Calculated properties

Cr2VNb2N5 (P-1), P-1 ordering; r2SCAN; V/N 9.8 Å³/atom
Co3Ga (Fm-3m); PET-OMat-S (machine-learned potential); V/N 11.5 Å³/atom
AgGaSe2 (P4_2/m); PBEsol; V/N 29.5 Å³/atom; vs expt.: AgGaSe2 (I-42d): volume = 24.42 Å³/atom (diffraction)
C15H26O3S (P1), at 1.5 GPa; r2SCAN+D3(BJ); V/N 7.3 Å³/atom; vs expt.: C15H26O3S (P1) at ambient pressure: volume = 8.56 Å³/atom (293 K, diffraction)
Ta2CN (P3m1); MACE-MPA-0 (machine-learned potential); V/N 13.0 Å³/atom
TiNbCo5Pt (Pmm2); mBEEF; V/N 11.8 Å³/atom
CrBi4Te7 (C2/m), -0.8% isotropic strain within the (010) plane; r2SCAN; V/N 33.8 Å³/atom
Fr3HF2 (P-3m1); r2SCAN+SOC; V/N 30.6 Å³/atom
CSe2 (P-3m1); optB88-vdW; V/N 17.3 Å³/atom
CaCuSb2 (P4/nmm); OFR2; V/N 23.2 Å³/atom
In5P2As2Sb (C2); PBEsol; V/N 28.2 Å³/atom
CaMgSb (I4/mmm), -1% uniaxial strain along [001]; PET-OMat-S (machine-learned potential); V/N 26.8 Å³/atom
InSnO3 (P-31m), -0.8% isotropic strain within the (0001) plane; PET-OMat-S (machine-learned potential); V/N 17.7 Å³/atom
Pd9AgBi2 (P4/mmm), pressurized to 8 GPa; HSE06; V/N 15.8 Å³/atom
Co2Pt7 (P-31m); PBEsol; V/N 14.2 Å³/atom
PuIr3B2 (P6/mmm); r2SCAN; V/N 13.5 Å³/atom
Ti6MgS2 (P-62m); PBEsol; V/N 15.1 Å³/atom
NbSn2Se6 (C2/m), pressurized to 1 GPa; rev-vdW-DF2; V/N 24.6 Å³/atom
Ca6SnSiO2 (P4/mmm); SevenNet-l3i5 (machine-learned potential); V/N 21.9 Å³/atom
Sc3Ag2Cu (P-3m1); r2SCAN; V/N 19.0 Å³/atom
In3Au2Co2Sb3 (P3m1); PBEsol; V/N 20.5 Å³/atom
γ-TaNO, +0.8% isotropic strain within the (100) plane; HSE06; V/N 13.5 Å³/atom; vs expt.: unstrained TaNO (C2/m): volume = 13.51 Å³/atom (diffraction)
Ba2HfOS3 (Immm); AM05; V/N 23.7 Å³/atom
Nb2Se5 (C2/m); PBEsol; V/N 26.5 Å³/atom